[HSE] ordered In0.75Al0.25P (P-43m): computed least direct gap = 2.02 eV, computed band gap with spin-orbit coupling = 1.99 eV [observed: In0.75Al0.25P (alloy, P63mc): band gap 2.05 eV (nanostructure, 300 K, cathodoluminescence)]
[r²SCAN+rVV10] Rb4Ag2H3I4F5 (P1): formation energy = -1.71 eV per atom
[r²SCAN] Y2AgSiAs (R3m): density = 5.72 g/cm³, energy above competing phases = 86 meV/atom, cohesive energy = 4.76 eV/atom, states at Fermi level = 0.39 per eV per atom
[a search for surface states (r²SCAN)] zircon-type YAsO4 (I41/amd): computed semilocal surface band gap = 4.46 eV
[r²SCAN] spinel hafnium(IV) nitride: shear modulus = 103 GPa, Young's modulus = 269 GPa
[r²SCAN+U+rVV10] lithium dimolybdate (C2/c): bulk modulus = 31 GPa
[r²SCAN] SrLa3Hf2Ru2O12 (P1): volume = 13.2 Å³ per atom
[r²SCAN] MgZr2Ta3C6 (P-3m1): computed band gap = 0.00 eV
[r²SCAN] CoMn7O8 (F-43m): volume = 12.6 Å³ per atom
[GGA-PBEsol] KMnO2 (Cmcm): largest atomic moment = 2.67 μB, magnetisation = 0.00 T, lead of parallel spins over the best other order = -240 meV per magnetic atom
[r²SCAN+rVV10] (111) SnTe3 surface (P4/mmm): surface energy = 0.35 J/m²
[r²SCAN] Mg2Pa2O7 (Fd-3m): shear modulus = 73 GPa, Young's modulus = 191 GPa